Simulation summary

1. HgBe3S3Se in P3m1: PBE elastic constant C33 182.4 GPa, elastic constant C44 21.04 GPa, Poisson's ratio (Hill average) 0.303, longitudinal speed of sound in a polycrystal 4.966 km/s, transverse speed of sound in a polycrystal 2.640 km/s, elastic Debye temperature 336.8 K
2. wurtzite Si0.5Ge0.5 in P63mc, No. 186: PBE elastic constant C33 179.3 GPa, elastic constant C44 44.52 GPa, Poisson's ratio (Hill average) 0.199, Vickers hardness (empirical estimate) 8.419 GPa, longitudinal speed of sound in a polycrystal 6.230 km/s, transverse speed of sound in a polycrystal 3.820 km/s
3. Sc3BiO6 in R3, No. 146: PBEsol elastic constant C33 197.8 GPa, elastic constant C44 70.29 GPa
4. MgGeO3 in R-3, No. 148, at the lattice parameters of MgTiO3: PBE elastic constant C33 239.7 GPa, elastic constant C44 62.58 GPa, Poisson's ratio (Hill average) 0.249, longitudinal speed of sound in a polycrystal 7.283 km/s, transverse speed of sound in a polycrystal 4.207 km/s, elastic Debye temperature 634.6 K [lab value: unstrained MgGeO3 (ilmenite structure, R-3): longitudinal speed of sound = 7.97 km/s (polycrystal), transverse speed of sound = 4.21 km/s (polycrystal)]
5. Al2NP in P-4m2: PBEsol elastic constant C33 159.4 GPa, elastic constant C44 84.05 GPa, Poisson's ratio (Hill average) 0.296, Vickers hardness (empirical estimate) 8.858 GPa, longitudinal speed of sound in a polycrystal 8.536 km/s, transverse speed of sound in a polycrystal 4.591 km/s
6. Cs3HBr2 in P-6m2, No. 187: LDA elastic constant C33 38.46 GPa, elastic constant C44 6.61 GPa, Poisson's ratio (Hill average) 0.349, longitudinal speed of sound in a polycrystal 2.322 km/s, transverse speed of sound in a polycrystal 1.119 km/s, elastic Debye temperature 110.9 K
7. wurtzite AlAs, at the lattice parameters of GaAs: PBE elastic constant C33 138.4 GPa, elastic constant C44 31.72 GPa, Poisson's ratio (Hill average) 0.253, longitudinal speed of sound in a polycrystal 5.716 km/s, transverse speed of sound in a polycrystal 3.288 km/s, elastic Debye temperature 378.4 K [lab value: unstrained AlAs (F-43m): longitudinal speed of sound = 5.7 km/s (approximate, derived from GaAs/AlAs superlattice line frequencies with elastic model, along growth axis, Raman folded acoustic phonons); unstrained AlAs (cubic, F-43m): Debye temperature = 417 K (300 K); unstrained AlAs (zincblende, F-43m): Poisson's ratio = 0.3]
8. rutile SnO2 in P42/mnm, No. 136: PBE elastic constant C33 340.6 GPa, elastic constant C44 81.47 GPa, Poisson's ratio (Hill average) 0.283 [lab value: C33 = 449.6 GPa (single crystal), C44 = 103.1 GPa (cassiterite (rutile structure), 298 K), Poisson's ratio = 0.291 (polycrystal, 293 K)]
9. Pb5Ge11 in P3m1: LDA elastic constant C33 120.5 GPa, elastic constant C44 27.24 GPa, Poisson's ratio (Hill average) 0.254, longitudinal speed of sound in a polycrystal 3.667 km/s, transverse speed of sound in a polycrystal 2.105 km/s, elastic Debye temperature 233.9 K
10. TaMoCuAl5 in P4/mmm: PBEsol elastic constant C33 273.9 GPa, elastic constant C44 105.0 GPa, Poisson's ratio (Hill average) 0.235, longitudinal speed of sound in a polycrystal 6.420 km/s, transverse speed of sound in a polycrystal 3.779 km/s, elastic Debye temperature 506.5 K
11. YSc2N3 in I4/mmm, No. 139: r2SCAN elastic constant C33 378.2 GPa, elastic constant C44 151.9 GPa, Poisson's ratio (Hill average) 0.194, longitudinal speed of sound in a polycrystal 8.921 km/s, transverse speed of sound in a polycrystal 5.499 km/s, elastic Debye temperature 775.4 K
12. B4N3P in P3m1, No. 156: PBEsol elastic constant C33 777.1 GPa, elastic constant C44 232.6 GPa